{"formula": "L12 Pt₃Al", "xc": "CHGNet 0.3.0 (machine-learned potential)", "volume [Å³/atom]": 15.1}
{"formula": "LiNbO3", "sg": "C2/m", "case": "+1.6% uniaxial strain along [010]", "xc": "PET-OMat-S (machine-learned potential)", "volume [Å³/atom]": 13.2, "measured": "unstrained LiNbO3 (R3c): volume = 10.62 Å³/atom (293 K, diffraction)"}
{"formula": "RhCo₂", "sg": "P3̄m1", "xc": "GGA-PBE", "volume [Å³/atom]": 12.3}
{"formula": "vacancy-ordered double perovskite Cs2SnCl6", "sg": "Fm-3m", "xc": "PET-MAD-S 1.6 (machine-learned potential)", "volume [Å³/atom]": 31.9, "measured": "volume = 30.78 Å³/atom (diffraction)"}
{"formula": "PtPdSi", "sg": "F4̄3m", "xc": "GGA-PBEsol", "volume [Å³/atom]": 15.2}
{"formula": "Tl₃VSe₄", "sg": "I4̄3m", "xc": "RPBE", "volume [Å³/atom]": 33.6}
{"formula": "YScIn₂N₄", "sg": "Cm", "case": "(100)-plane biaxial strain: -2%", "xc": "DFT-LDA", "volume [Å³/atom]": 12.1}
{"formula": "V4Bi2O9", "sg": "Pbam", "xc": "PBE+U", "volume [Å³/atom]": 14.5}
{"formula": "Cr2PAs", "sg": "P-6m2", "case": "at 6 GPa", "xc": "GGA-PBE", "volume [Å³/atom]": 14.1}
{"formula": "Mg6Sb3As", "sg": "R-3m", "xc": "SevenNet-0 (machine-learned potential)", "volume [Å³/atom]": 27.7}
{"formula": "Cr₂FeCoO₆", "sg": "R3", "case": "(112̄0)-plane biaxial strain: -0.5%", "xc": "GGA-PBEsol", "volume [Å³/atom]": 9.3}
{"formula": "ordered Si₀.₅Sn₀.₅", "sg": "Cm", "case": "(001)-plane biaxial strain: +0.75%", "xc": "GFN1-xTB (tight binding)", "volume [Å³/atom]": 26.9}